Simulation summary

[PBEsol on HSE06 bands with spin–orbit coupling] hexagonal zinc telluride (space group No. 186), sheared by +2.4% between the [11-20] and [0001] axes: directionally averaged electron mobility at 300 K = 1257 cm2/V·s, isotropically averaged hole mobility (T = 300 K) = 168.3 cm2/V·s [measured: unstrained ZnTe (F-43m): hole mobility 100 cm²/(V s) (298 K); unstrained ZnTe (zincblende, F-43m): electron mobility 340 cm²/(V s) (300 K)]
[PBEsol] CdZn2SeTe2 (space group No. 156): bulk elastic modulus = 49 GPa
[r²SCAN] TaNi (space group No. 63): N(E) within ~0.2 eV of EF = 0.838 states/eV per atom, mean Fermi velocity ⟨vF⟩ = 2.545 10⁵ m/s
[r²SCAN] BeMgCd2Se4 (space group No. 111): effective mass of electrons = 0.17 m_e
[PET-OMAD-S (machine-learned potential)] Ca2PbSe3 (space group No. 164): bulk elastic modulus = 48 GPa
[HSE06] Al3P2Bi (space group No. 115), at the lattice parameters of Al3P2Sb: calculated band gap = 0.64 eV
[DSH] lanthanum sesquisulfide (space group No. 164): calculated minimum direct band gap = 3.509 eV [measured: La2S3 (γ, Th3P4-defect structure, I-43d): optical gap 2.9 eV]
[r²SCAN+rVV10] Hf2S3Te (space group No. 156): N(E) within ~0.2 eV of EF = 0.201 states/eV per atom
[vdW-DF-cx] SnCu (space group No. 63): calculated band gap = 0.00 eV
[PET-OMAD-S (machine-learned potential)] rubidium iodide (space group No. 194): isotropic shear modulus μ (Hill approximation) = 4.28 GPa, Young's modulus E in the Hill approximation = 11.35 GPa, total energy with respect to the NaCl-type structure = 17.49 meV atom⁻¹, ν (Hill average) = 0.327, polycrystalline longitudinal sound velocity = 2.137 km/s, shear sound speed (polycrystalline) = 1.084 km/s [measured: RbI (B1, Fm-3m): longitudinal speed of sound 2.24 km/s (polycrystal); RbI (Fm-3m): shear modulus 5 GPa, Young's modulus 13 GPa (polycrystal, 298 K), transverse speed of sound 1.198 km/s (298 K); RbI (rock salt, Fm-3m): Poisson's ratio 0.303 (298 K, Hill average of measured single-crystal constants, ultrasonic pulse)]
[mBEEF] Cd2Y (space group No. 227): N(E) within ~0.2 eV of EF = 0.785 states/eV per atom
[r²SCAN] VFeIrPt (space group No. 47) (remark: doubtful): bulk elastic modulus = 238 GPa
[r²SCAN] tungsten digermanide (space group No. 139): a = 3.324 angstrom, c = 8.178 angstrom, density ρ = 12.10 g/cm³, average distance from each atom to its closest neighbor = 2.667 angstrom, avg. distance from W to its 10 NNs = 2.712 angstrom [measured: a = 3.32, c = 8.192 Å (MoSi2 type, Ge-rich limit of homogeneity range, quenched from 77 kbar synthesis, X-ray powder diffraction), density 12.1 g/cm³ (MoSi2 type, X-ray density, Ge-rich limit of homogeneity range, X-ray powder diffraction)]
[HSE12s] SnMoS3Te (space group No. 156): calculated band gap = 0.00 eV
[PBEsol+DMFT] Cr2CP2 (space group R-3m): maximum long-time d-shell magnetic moment in the paramagnetic phase = 0.442 μB, largest instantaneous d-shell moment m_inst = 1.960 μB, quasiparticle mass renormalization = 1.386
[SOGGA11] SrW2Si2C (space group No. 123): E_f = -0.26 eV per atom
[r²SCAN+rVV10] CaZr2TeO8 (space group No. 65): effective mass of electrons = 0.80 m_e
[HSE06+BSE] Al3GaO6 (space group No. 8): Eb (lowest direct exciton) = 0.571 eV, energy of the first bright exciton = 5.515 eV, refractive index at λ = 589 nm from the Bethe–Salpeter equation = 1.783
[HSE06] WPt2Cu (space group No. 123), (100) plane strained biaxially by +0.75%: calculated band gap = 0.00 eV
[AM05+SOC] CaMg2H6 (space group No. 123), at the lattice parameters of SrMg2H6: frequency of the lowest Γ-point optical mode (negative values denote imaginary frequencies) = 112.2 1/cm
[r²SCAN] Sr2Au2AsPO8 (space group No. 38): density ρ = 6.454 g/cm³, average distance from each atom to its closest neighbor = 1.811 angstrom, a = 6.706 angstrom, lattice parameter b = 6.204 angstrom, c = 9.932 angstrom, first-shell ⟨d⟩ at the Au site = 2.341 angstrom
[PBEsol] LiAgSc2Te4 (space group I-4) (remark: without LO-TO splitting): highest-frequency Γ mode without LO–TO splitting = 289 1/cm
[rVV10] Bi2As2STe5 (space group No. 160): volume = 31.0 A^3/atom
[DD-r²SCANH] TlGaSSe (space group No. 12): calculated band gap = 0.96 eV
[BLYP+D3] La3H2FCl6 (space group Cm): E_f = -2.48 eV per atom
[HSEsol] HfTiNbAu (space group P4mm): volume = 17.8 A^3/atom
[r²SCAN+D3(BJ)-ATM] FrAuSe (space group No. 63), at the lattice parameters of FrAuS: frequency of the lowest Γ-point optical mode (negative values denote imaginary frequencies) = 14.59 1/cm, one-third of the trace of the high-frequency dielectric tensor = 4.769, long-wavelength index of refraction (isotropic average) = 2.184
[r²SCAN] BeHg2Te3 (space group Cmc21): E_f = -0.27 eV per atom
[PBEsol] bismuth (space group No. 139): volume = 30.2 A^3/atom [measured: Bi (R-3m): volume 35.38 Å³/atom (diffraction)]
[HSE06] ZrTi2Pt3GeSi2 (space group No. 8): avg. distance from Ti to its 4 NNs = 2.549 angstrom, avg. distance from Zr to its 4 NNs = 2.642 angstrom
[rev-vdW-DF2] ZrSn3Te7Se (space group No. 6): N(E) within ~0.4 eV of EF = 0.665 states/eV per atom
[PET-OMat-S (machine-learned potential)] Pd5IrAg2 (space group No. 10): isotropic shear modulus μ (Hill approximation) = 57.56 GPa, Young's modulus E in the Hill approximation = 153.8 GPa, ν (Hill average) = 0.336, polycrystalline longitudinal sound velocity = 4.328 km/s, shear sound speed (polycrystalline) = 2.149 km/s, Debye temperature from elastic constants = 287.0 K